PW91 run on Ni2AlGe (Fm-3m, cubic) finished: heat of formation = -0.36 eV/atom
PBEsol run on Hf3ZrN4 (Pm-3m, cubic) finished: a-axis length = 4.514 Å, mass density = 12.32 g/cm^3, average nearest-neighbor distance = 2.257 Å
WC run on Hf3ZrCN3 (R3m, rhombohedral) finished: electronic density of states near the Fermi level (within about 0.2 eV) = 0.292 states/eV per atom
MACE-MPA-0 (machine-learned potential) run on Ta2NbWC4 (P-6m2, hexagonal) finished: atomic volume = 11.2 Å³/atom
PBEsol run on ScTaO4 (Cmc2_1, orthorhombic), P = 6 GPa finished: calculated electronic band gap = 3.76 eV
r²SCAN run on B2 MgY (Pm-3m), started as CsCl type finished: electronic density of states near the Fermi level (within about 0.4 eV) = 0.976 states/eV per atom, G_Hill = 26.79 GPa, Young's modulus (Voigt–Reuss–Hill average) = 66.74 GPa, second-order elastic constant C11 = 59.89 GPa, second-order elastic constant C12 = 35.67 GPa, second-order elastic constant C44 = 45.23 GPa; vs expt.: shear modulus = 26.8 GPa (Voigt average from measured stiffnesses), C11 = 53.3 GPa, C12 = 36.4 GPa, C44 = 39 GPa
PET-OMat-S (machine-learned potential) run on PbVNAs (P3m1, trigonal) finished: atomic volume = 19.0 Å³/atom
PBE run on InAl (Pm-3m, cubic) finished: atomic volume = 22.6 Å³/atom
r²SCAN run on Cs4SnPb3Br12 (Im-3m, cubic) finished: heat of formation = -1.56 eV/atom
MACE-MPA-0 (machine-learned potential) run on ZrMoCu6 (Pmm2, orthorhombic) finished: heat of formation = 0.07 eV/atom
PBEsol run on pyrochlore Lu2Zr2O7 (Fd-3m) finished: mass density = 7.838 g/cm^3, average nearest-neighbor distance = 2.113 Å, a-axis length = 10.30 Å, avg. NN distance at the Zr site (6 neighbors) = 2.069 Å
r2SCAN+rVV10 run on CoGeH3 (Cmcm, orthorhombic), P = 4 GPa finished: atomic volume = 8.0 Å³/atom
HSE06@PBE run on KLuS2 (R-3m, rhombohedral) finished: calculated smallest direct gap = 4.318 eV
PBEsol run on BaTi2SnO6 (Fm-3m, cubic) finished: heat of formation = -2.75 eV/atom
PBE run on RbKHgO2 (I4mm), -2.4% uniaxial strain along [001] (remark: without LO-TO splitting) finished: highest phonon wavenumber at q = 0 (without LO–TO splitting) = 608 1/cm
HSEsol run on LaAgTa2O7 (I-4m2, tetragonal), -3% strain along [110], no Poisson relaxation finished: calculated electronic band gap = 2.53 eV
PET-MAD-S 1.6 (machine-learned potential) run on Sr2CaTi2O7 (I4mm, tetragonal), (100) in-plane biaxial strain of +2.25% finished: atomic volume = 13.0 Å³/atom
PBE0@PBE run on ZnSnO3 (R3c, rhombohedral), -3.6% biaxial strain in (0001), no Poisson relaxation finished: calculated smallest direct gap = 4.043 eV; vs expt.: unstrained ZnSnO3 (R3c): band gap = 3.4 eV
PBEsol run on 4H-SiC (P6_3mc, hexagonal), P = 8 GPa finished: relative change in volume ΔV/V0 = -3.325 %
PBE run on rock-salt GaN (Fm-3m, cubic) (remark: without LO-TO splitting) finished: highest phonon wavenumber at q = 0 (without LO–TO splitting) = 183 1/cm; vs expt.: GaN (F-43m): highest zone-centre phonon = 552 cm⁻¹
MACE-MPA-0 (machine-learned potential) run on Mn2Fe4CdSn (R-3m, rhombohedral) (remark: without LO-TO splitting) finished: highest phonon wavenumber at q = 0 (without LO–TO splitting) = 224 1/cm
PBE run on sulvanite-type Cu3TaSe4 (P-43m), -0.5% uniaxial strain along [111] finished: a-axis length = 5.714 Å, mass density = 6.119 g/cm^3, average nearest-neighbor distance = 2.463 Å, minimum distance from Ta to its nearest neighbors = 2.461 Å, distance from Ta to its farthest first-shell neighbor = 2.461 Å; vs expt.: unstrained Cu3TaSe4 (P-43m): a = 5.661 Å (single crystal, 298 K, single-crystal X-ray diffraction)
HSE06 run on alpha-Sr2VO4 (I4/mmm) finished: calculated electronic band gap = 0.00 eV; vs expt.: Sr2VO4 (I4/mmm): band gap = 0.2 eV (film, optical conductivity)
PBE run on GeSiS4 (I-4, tetragonal), +2% biaxial strain in (001), no Poisson relaxation finished: calculated electronic band gap = 2.41 eV
MACE-MPA-0 (machine-learned potential) run on L12 AgPt3 (Pm-3m, cubic) finished: atomic volume = 15.9 Å³/atom; vs expt.: volume = 14.83 Å³/atom (diffraction)
MACE-MPA-0 (machine-learned potential) run on GaSbO4 (P3121) finished: G_Hill = 12.31 GPa, Young's modulus (Voigt–Reuss–Hill average) = 31.68 GPa, second-order elastic constant C11 = 33.41 GPa, second-order elastic constant C12 = 16.52 GPa, second-order elastic constant C13 = 17.13 GPa, second-order elastic constant C33 = 63.14 GPa
PBE run on Nb5Al2C3 (R-3m, rhombohedral) (remark: doubtful: it includes the strain energy of another functional's geometry) finished: heat of formation = -0.58 eV/atom
PBEsol run on ScBN2 (Cm, monoclinic), (100) in-plane biaxial strain of +0.8% finished: distance from N to its farthest first-shell neighbor = 2.321 Å, (100) out-of-plane strain = -0.478 %
PBEsol run on KTaO3 (Pm-3m), -2.4% biaxial strain in the (001) plane finished: mass density = 7.291 g/cm^3, average nearest-neighbor distance = 2.122 Å, minimum distance from Ta to its nearest neighbors = 1.947 Å, distance from Ta to its farthest first-shell neighbor = 2.013 Å, (001) out-of-plane strain = 0.880 %; vs expt.: unstrained KTaO3 (perovskite, Pm-3m): density = 6.97 g/cm³
PBEsol run on Ca6SnGeO2 (P4/mmm, tetragonal), (001) in-plane biaxial strain of -1.2% finished: a-axis length = 6.601 Å, unit-cell parameter c = 4.748 Å, mass density = 3.723 g/cm^3, average nearest-neighbor distance = 2.535 Å, minimum distance from Ge to its nearest neighbors = 3.300 Å, distance from Ge to its farthest first-shell neighbor = 3.307 Å
PBEsol run on InB2N2P (Cm) finished: atomic volume = 15.0 Å³/atom
PBEsol run on MnPd2Al (Fm-3m, cubic), at the lattice parameters of MnCu2Al (remark: without LO-TO splitting) finished: highest phonon wavenumber at q = 0 (without LO–TO splitting) = 336 1/cm